DFT results

* Co₁₂Ni₉Te₄ (P4mm): r²SCAN (remark: the magnetic order is undecided) net magnetic moment 1.09 μB per atom
* MnTi4O10 (I41/a): r2SCAN+U net magnetic moment 0.00 μB per atom
* NiTiO₃ (C2/m): r²SCAN (remark: the magnetic order is undecided) net magnetic moment 0.40 μB per atom [expt.: NiTiO3 (R-3): saturation moment per atom = 0.446 μB (in a saturating field, 1.5 K, pulsed-field magnetisation)]
* TmCrO₄Cl (C2/m): r²SCAN (remark: 4f moments left out) net magnetic moment 0.00 μB per atom
* Ca₂NiAlO₅ (Ima2): r²SCAN net magnetic moment 0.11 μB per atom
* Ba₅Sr₂O₅(O₂)₂ (P1̄): r²SCAN net magnetic moment 0.00 μB per atom
* Ca₄NiHf₃O₁₂ (P1̄): r2SCAN+U net magnetic moment 0.00 μB per atom
* NaSiBO4 (P21/c): r²SCAN net magnetic moment 0.00 μB per atom
* TaGe2 (Pnma): r²SCAN net magnetic moment 0.00 μB per atom
* Ba₂La₂Bi₃ (P1): r2SCAN+rVV10 (remark: the magnetic order is undecided) net magnetic moment 0.14 μB per atom
* KMg2(BF4)F4 (C2/m): r²SCAN net magnetic moment 0.00 μB per atom
* Sr₈Mn₇VSe₈O₄₈ (P312): r2SCAN+U (remark: the magnetic order is undecided) net magnetic moment 0.11 μB per atom
* double perovskite Ba₂ScNbO₆: HSE06 net magnetic moment 0.00 μB per atom
* CaPd₂Ga₂ (Fddd): r²SCAN net magnetic moment 0.00 μB per atom
* Pt₆Sn₅ (C2/c): PBEsol net magnetic moment 0.00 μB per atom
* La₃BiN (Pm3̄m): r2SCAN+rVV10 net magnetic moment 0.00 μB per atom
* Mn₄PtB₄ (Immm): r²SCAN net magnetic moment 0.00 μB per atom
* Ni₃PtN (Pm3̄m): PBEsol net magnetic moment 0.00 μB per atom
* CaScAlSiO₆ (P2₁/c): r²SCAN net magnetic moment 0.00 μB per atom
* NaSr₃AlAs₂Se₂ (P2/m): r2SCAN+rVV10 net magnetic moment 0.00 μB per atom
* ThSiS₄ (I4̄2d): r²SCAN net magnetic moment 0.00 μB per atom
* NaMoSeS (P1̄): r²SCAN net magnetic moment 0.00 μB per atom
* Sr₁₆Sn₇PoO₃₂ (P2/m): r2SCANh net magnetic moment 0.00 μB per atom
* CuReO4 (P2/c): r²SCAN net magnetic moment 0.00 μB per atom